First-principles data

crystal  symmetry  system  lab value  method  remark  result
LaSeCl(100) surface  No. 62  d_slab = 11.3 Å  -  r2SCAN+SOC  -  conduction band minimum below the vacuum level 4.30 eV
Ca5Zn2Al  Fmmm  Hg substituting for Zn, 1 in 8  -  PBEsol  -  substitution energy E_sub -0.76 eV
Chevrel-phase Mo6SnSe8  -  neutral molybdenum interstitial (Mo(i)), 30-atom supercell  -  OFR2  doubtful: the average over energy may be far from the value at the Fermi level itself, and can even change the other way  near-Fermi-level density of states (DOS, window half-width ≈ 0.4 eV) 0.330 states/eV per atom
orthorhombic CuGeO3  -  -  -  r2SCAN  not the ground state  largest local spin magnetic moment μ_spin 0.713 μ_B
MgY3Cu8  No. 8  gold dopant on a copper site (Au(Cu)) (site 3 of 4), site fraction 1/24  -  r2SCAN  -  near-Fermi-level density of states (DOS, window half-width ≈ 0.4 eV) 0.554 states/eV per atom
Ti4Mo(010) surface  No. 11  d_slab = 8.7 Å  -  MACE-MPA-0 (machine-learned potential)  -  surface formation energy 1.66 J/m^2
NiAs-type NbS  -  chlorine dopant on a sulfur site (Cl(S)), site fraction 1/18  -  PBEsol  -  substitution energy E_sub 1.86 eV
HfAu2Al(10-10) surface  No. 194  d_slab = 11.4 Å  -  PBEsol  -  surface formation energy 1.96 J/m^2
Mg2LaInSi  No. 107  -  -  PET-OMAD-S (machine-learned potential)  -  Voigt–Reuss–Hill shear modulus 27.42 GPa; E_Hill 70.74 GPa; elastic tensor component C11 80.61 GPa; elastic tensor component C12 47.10 GPa; elastic tensor component C13 41.31 GPa; elastic tensor component C33 84.71 GPa
Sc3RhNi2Ge3  No. 38  -  -  PBEsol  -  mean atomic volume 15.4 Å^3/atom
Ti4NbCN4  R3m  neutral N vacancy (site 1 of 4), 40-atom cell  -  r2SCAN  -  average outward relaxation of the first-neighbor shell around the defect 0.055 Å; displacement d_max of the most displaced host atom 0.122 Å
TiTaC2  I41/amd  -  -  r2SCAN  -  near-Fermi-level density of states (DOS, window half-width ≈ 0.4 eV) 0.266 states/eV per atom
tetragonal Cu2CdGeSe4  -  tin dopant on a germanium site (Sn(Ge)), site fraction 1/8  undoped Cu2CdGeSe4 (α, stannite type, I-42m): band gap 1.2 eV  r2SCAN0  -  calculated largest gap near EF 1.714 eV; calculated energy gap between occupied and unoccupied states 1.714 eV
K3Ta2NbO9  No. 65  neutral potassium vacancy defect (Vac(K)) (site 1 of 2), 30-atom supercell  -  PBEsol  -  calculated largest gap near EF 1.950 eV; calculated energy gap between occupied and unoccupied states 0.000 eV
Sr3CoC3PN2  Pm  -  -  HSE06  -  directionally averaged hole effective mass (harmonic mean) 2.419 m0
Hf2Ni4ZnGa  -  (10-10) thin film, approximately 10 Å thick, with Co on the outermost Ni sites  -  PBEsol  doubtful  near-Fermi-level density of states (DOS, window half-width ≈ 0.2 eV) 0.693 states/eV per atom
Ba2Pt6SnGe  No. 12  -  -  r2SCAN  -  cell length a 12.47 Å; b-axis lattice constant 5.668 Å; lattice constant c 8.535 Å
CuGaTeS  No. 9  -  -  HSE06  -  strong-absorption onset (α = 10 μm⁻¹) 2.483 eV; R(589 nm) 29.71 %; index of refraction at 589 nm 3.385; k at 589 nm 0.183; index of refraction at 193 nm 2.345; k at 193 nm 2.034
H3CdSI3  No. 1  -  -  HISS  -  calculated bandgap 3.65 eV
CuMnSnSe4  No. 74  neutral neon interstitial (Ne(i)), 28-atom supercell  -  r2SCAN  -  near-Fermi-level density of states (DOS, window half-width ≈ 0.4 eV) 0.293 states/eV per atom; spin polarisation near the Fermi level 61.04 %; net μ_spin per cell 15.55 μ_B; largest local spin magnetic moment μ_spin 4.228 μ_B
SrGa2O4  No. 227  -  SrGa2O4 (P21/c): volume 14.42 Å³/atom (diffraction)  r2SCANh  -  mean atomic volume 12.4 Å^3/atom
Sc5GeS5  C2/m  -  -  r2SCAN  -  near-Fermi-level density of states (DOS, window half-width ≈ 0.4 eV) 0.219 states/eV per atom; Voigt–Reuss–Hill shear modulus 58.50 GPa; E_Hill 142.2 GPa; Hill-averaged Poisson ratio 0.216; speed of sound (longitudinal, polycrystalline) 6.809 km s⁻¹; S-wave velocity of the polycrystalline material 4.100 km s⁻¹
Rb2KTcO4  No. 82  -  -  HSE06  -  calculated bandgap 2.27 eV
NbRh3  No. 221  palladium dopant on a rhodium site (Pd(Rh)), 4.17% Pd substitution  -  revTPSS  -  near-Fermi-level density of states (DOS, window half-width ≈ 0.4 eV) 0.642 states/eV per atom
2H-CuGaO2  -  neutral copper vacancy defect (Vac(Cu)), 32-atom supercell, elemental reference states  -  SevenNet-0 (machine-learned potential)  -  defect formation energy 0.76 eV
U2SiGeO8  No. 82  -  -  PBEsol  -  E_f -2.68 eV/atom
Rh3Zn  No. 139  neutral antisite zinc on the rhodium sublattice (Zn(Rh)) (site 1 of 2), 32-atom supercell  -  HSE06  -  near-Fermi-level density of states (DOS, window half-width ≈ 0.4 eV) 0.580 states/eV per atom
RaSr2S3  P-3m1  (11-20) surface, 8.7 Å film  -  HSE06  -  calculated minimum direct band gap 2.979 eV
SbSe2  -  Si substituting for Sb in a sheet, 1 in 12  -  PBEsol  -  vacuum work function 5.28 eV
Sr2Ni4Ga3Sn  No. 21  iron dopant on a nickel site (Fe(Ni)) (site 2 of 3), site fraction 1/12  -  r2SCAN  -  near-Fermi-level density of states (DOS, window half-width ≈ 0.4 eV) 0.588 states/eV per atom; spin polarisation near the Fermi level -5.72 %; largest local spin magnetic moment μ_spin 2.646 μ_B
UCrO4  No. 14  -  -  HSE06  -  net magnetization 0.67 Bohr magnetons per atom
GaBP2(11-20) surface  No. 156  d_slab = 5.2 Å  -  r2SCAN  -  VBM depth below vacuum 5.45 eV